Simulation summary

At the r²SCAN level, V2Fe2Al2O9 (space group P2) shows a calculated band gap on the k-point mesh, which may exceed the true gap (0 if below 0.1 eV) of 0.89 eV.
According to PBE+D3(BJ), tetragonal BiOCl (space group P4/nmm) (under uniaxial strain of -2% in the [001] direction) (remark: without LO-TO splitting) has a highest phonon wavenumber at q = 0 (without LO–TO splitting) of 462 cm⁻¹.
According to PBE, Pb4MoWCr2O12 (space group I4/mmm) (remark: not the ground state; doubtful) has an enthalpy of formation of -1.7 eV per atom.
According to PBE, Ga2Al3 (space group C2/m) has a volume of 17 Å^3/atom.
According to PET-OMat-S (machine-learned potential), Au3In4Sn2 (space group P-3m1) (P-3m1 atomic arrangement with 67% mixed pairs) has a Θ_D (elastic) of 140.5 K.
At the r²SCAN level, V2SnPbH2 (space group Pmm2) (remark: doubtful: it includes the strain energy of another functional's geometry) shows an enthalpy of formation of 0.1 eV per atom.
At the TPSS level, SbGa2P3 (space group Imm2) (pressurized to 8 GPa) shows a calculated VBM–CBM gap of 0.0 eV.
At the PBEsol level, Sc3YB2N6 (space group Cm) (-3% biaxial strain in the (100) plane, other dimensions held) shows a hole effective mass (harmonic mean over directions) of 1.443 m_e, a strain energy of 21.31 meV atom⁻¹ and an average in-plane stress (tensile positive) of -8.088 GPa.
According to PBEsol, Sr2ZrFeO6 (space group Fm-3m) has an average DOS within approximately ±0.2 eV of the Fermi level of 0.360 states/eV per atom, a spin polarization ratio near the Fermi energy of -99.99 % and a max. atomic spin moment m_s of 1.685 Bohr magnetons.
At the EAM (force field) level, B2 TiPt shows an isotropic shear modulus μ (Hill approximation) of 27.62 GPa, a VRH-averaged elastic modulus E of 78.60 GPa, a second-order elastic constant C11 of 173.5 GPa, a second-order elastic constant C12 of 167.7 GPa, a second-order elastic constant C44 of 78.65 GPa and a Poisson's ratio ν_H in the Hill approximation of 0.423.
According to SevenNet-l3i5 (machine-learned potential), InAlO3 (space group R32) has a frequency of the lowest Γ-point optical mode (negative values denote imaginary frequencies) of 145.2 cm⁻¹.
According to PBE, baddeleyite-type TaNO (under uniaxial strain of -1.2% in the [001] direction) has a volume of 11 Å^3/atom. As measured, unstrained TaNO (P21/c) has a volume of 10.66 Å³/atom (diffraction).
According to PBEsol, ilmenite CdTiO3 (space group R-3) (+2% biaxial strain parallel to (0001)) has a length of lattice vector a of 5.346 Å, a lattice constant c of 14.55 Å, a mass density of 5.760 g/cm3, an average nearest-neighbor distance of 1.963 Å, a minimum first-shell distance around Cd of 2.236 Å and a longest Cd–neighbour distance in the first coordination sphere of 2.426 Å. In the lab, unstrained CdTiO3 (ilmenite, R-3) shows a = 5.234, c = 14.822 Å (powder) and a density of 5.8 g/cm³.
At the PBE level, greenockite (CdS) shows a bulk modulus of 54 GPa. Experimentally, it has a bulk modulus of 62 GPa (wurtzite, 298 K).
According to r²SCAN, Ru9Rh (space group P-6m2) (-1.2% biaxial strain parallel to (0001)) has a volume of 13 Å^3/atom.
According to LAK, In2BP2As (space group P3m1) has a volume of 23 Å^3/atom.
According to r²SCAN, La3Tl (space group Pm-3m) ((001) biaxial strain, ε_∥ = +2.4%, ε_⊥ = 0) has an average DOS within approximately ±0.2 eV of the Fermi level of 1.367 states/eV per atom, a Fermi velocity averaged over the Fermi surface of 2.755 10⁵ m/s, a strain energy of 9.519 meV atom⁻¹ and an average in-plane stress (tensile positive) of 1.889 GPa.
At the PBEsol level, BaSrZr2O6 (space group Amm2) shows a Θ_D (elastic) of 522.3 K.
At the PBE0@PBE level, SnGeO4 (space group P21/c) shows a calculated smallest direct gap of 3.162 eV.
According to PET-MAD-S 1.6 (machine-learned potential), ZrNbGe4 (space group F222) (remark: without LO-TO splitting) has a highest phonon wavenumber at q = 0 (without LO–TO splitting) of 279 cm⁻¹.
At the PBE+D3(BJ) level, ZrTiS2Se2 (space group P-3m1) shows an enthalpy of formation of -1.4 eV per atom.
According to PBE+D3(BJ), ZrS2 (space group P-3m1) (-2.25% biaxial strain in the (0001) plane, other dimensions held) has a frequency of the lowest Γ-point optical mode (negative values denote imaginary frequencies) of 159.4 cm⁻¹ and a direction-averaged optical dielectric constant of 11.38. As measured, unstrained ZrS2 (CdI2 type, P-3m1) has an electronic permittivity of 9.23 (in the basal plane, 298 K, infrared reflectance).
According to PBE, B2 ErZn (space group Pm-3m) has a magnetization M of 1.2 μB/atom.
According to PBEsol, In3Cu5O4 (space group C2) (+2% biaxial strain parallel to (001)) has a volume of 16 Å^3/atom.